DFT results

r2SCAN+U+rVV10 gives Br₆CsPbV (space group #5) an average volume per atom of 39.4 Å3/atom.

r2SCAN meta-GGA predicts that Rh2MnIn (space group P4/mmm) has a bulk resistivity times mean free path along the axis where the product is largest of 15.9 ×10⁻¹⁶ Ω m² and a transport spin polarization P_t of -9 %.

r2SCAN shifted to the HSE06 gap predicts that AgNa₂NpO₆ (space group #12) (remark: Its Ag is formally divalent, but has no moment here. Opposed spins weren't tried, and may lie lower and have a far wider gap, so this state and its values may be false) has a calculated energy difference ΔE (absorption onset minus band gap) of 0.38 eV, a photon energy at which the direct absorption coefficient reaches 10 μm⁻¹ of 2.28 eV, a direct absorption coefficient at 589 nm of 0.051 per μm and an ideal solar conversion efficiency of a 0.5 micron thick PV cell without phonon-assisted absorption of 15.2 %.

r2SCAN meta-GGA gives Au-197 Moessbauer spectrometry of AgAuCaSn (space group #216) a quadrupole splitting ΔE_Q of Au of 0.00 mm/s.

r2SCAN+rVV10 predicts that F₃InSn (space group #36) has a CBM effective mass of 0.60 m_0.

r2SCAN meta-GGA predicts that Hf₃MgN₆Zr₂ (space group #12) has an optical absorption per unit volume of a small spherical particle in water between 400 and 700 nm of 46 μm²/μm³ and an optical absorption per unit volume of a small spherical particle in water between 700 and 1350 nm of 3.8 μm²/μm³.

r2SCAN meta-GGA gives Al₂Ge₃Sr₃ (space group #63) a bulk resistivity times mean free path along the axis where the product is largest of 301 ×10⁻¹⁶ Ω m².

r2SCAN meta-GGA gives AgI₃O₉Pd (space group #2) a second-order elastic constant C45 of 0.7 GPa, a second-order elastic constant C46 of 1.4 GPa and a second-order elastic constant C56 of -6.6 GPa.

r2SCAN+U shifted to the HSE06 gap predicts that MnPdO4 (space group P21/c) has a calculated energy difference ΔE (absorption onset minus band gap) of 0.16 eV, a photon energy at which the direct absorption coefficient reaches 10 μm⁻¹ of 1.80 eV, a direct absorption coefficient at 589 nm of 22 per μm and an ideal solar conversion efficiency of a 0.5 micron thick PV cell without phonon-assisted absorption of 26.9 %.

r2SCAN meta-GGA gives Pd₃SiSr (space group #74) an optical absorption per unit volume of a small spherical particle in water between 400 and 700 nm of 18 μm²/μm³ and an optical absorption per unit volume of a small spherical particle in water between 700 and 1350 nm of 7.9 μm²/μm³.

r2SCAN+SOC gives barium peroxide (space group #62) a SOC-induced valence-band spin splitting of 0.00 meV, a valence-band spin-splitting strength α_v of 0.00 eV Å, a spin-orbit-induced spin splitting in the conduction band of 0.00 meV and a spin-splitting parameter α of the conduction band of 0.00 eV Å.

r2SCAN+rVV10 gives orthorhombic germanium disulfide a second-order elastic constant C11 of 56.1 GPa, a second-order elastic constant C12 of 12.3 GPa, a second-order elastic constant C13 of 19.7 GPa, a second-order elastic constant C22 of 72.4 GPa, a second-order elastic constant C23 of 7.6 GPa and a second-order elastic constant C33 of 23.5 GPa.

r2SCAN meta-GGA gives Be₄FeSi (space group #216) a formation energy from the elements of -0.16 eV per atom.

r2SCAN meta-GGA predicts that CoIn₄ (space group #229) has a Re(ε) at 633 nm of 1.1 and an imaginary dielectric function ε_2(633 nm) of 19.

r2SCAN meta-GGA predicts that Ca2Au2SbP (space group P3m1) has a nearest-neighbour Au–P distance of 2.59 Å, a nearest-neighbour Au–Sb distance of 2.61 Å, a nearest-neighbour Ca–Au distance of 3.17 Å and a nearest-neighbour Ca–P distance of 3.18 Å.

r2SCAN meta-GGA predicts that Cd₃O₁₀Se₃ (space group #4) has a number of 4d electrons per cadmium atom in filled states of 9.9, a centre of gravity of the occupied Cd 4d states with respect to the top of the valence band of -6.07 eV, a number of 4p electrons per selenium atom in filled states of 1.8, a centre of gravity of the occupied Se 4p states with respect to the top of the valence band of -4.74 eV, a number of 2p electrons per oxygen atom in filled states of 5.0 and a centre of gravity of the occupied O 2p states with respect to the top of the valence band of -2.42 eV.

r2SCAN meta-GGA predicts that Ba₃MgO₉Rh₂ (space group #194) has an average volume per atom of 13.6 Å3/atom.

r2SCAN meta-GGA gives Mo₆TiV₁₂ (space group #2) a magnetization M of 0.05 μB/atom.

r2SCAN+rVV10 predicts that C₂₂H₁₆Cd₃N₃₀S₆ (space group #2) has a CBM effective mass of 10.00 m_0.

HSE06 hybrid DFT gives melilite-type Eu₂MnO₇Si₂ a size of the largest magnetic moment inside any europium atomic sphere of 6.81 Bohr magnetons and a size of the largest magnetic moment inside any manganese atomic sphere of 4.06 Bohr magnetons. When it is measured, the ordered moment is 7.3 μB (for Eu, 3 K, neutron powder diffraction) and the ordered moment is 5 μB (for Mn, 3 K, neutron powder diffraction).

r2SCAN meta-GGA gives Y3Cu7Al2 (space group R-3m) a hyperbolic window width of 0.00 eV and a mean imaginary part of the interband dielectric function from 800 to 2500 nm of 40.

r2SCAN meta-GGA gives BaCa₂MoN₄ (space group #31) a formation energy relative to the convex hull of 58 meV per atom, an atomisation energy per atom of 5.01 eV per atom and a density of 4.18 g/cm^3.

GW (G0W0@r2SCAN) predicts that HgGa2Se2 (space group R-3m) has a calculated bandgap energy of 2.23 eV.

r2SCAN+U predicts that Rb2KPu3O12 (space group R-3m) has an average Bader volume per Rb atom of 28.1 Å3, an average Bader volume per K atom of 18.8 Å3, an average Bader volume per Pu atom of 13.2 Å3 and an average Bader volume per O atom of 16.4 Å3.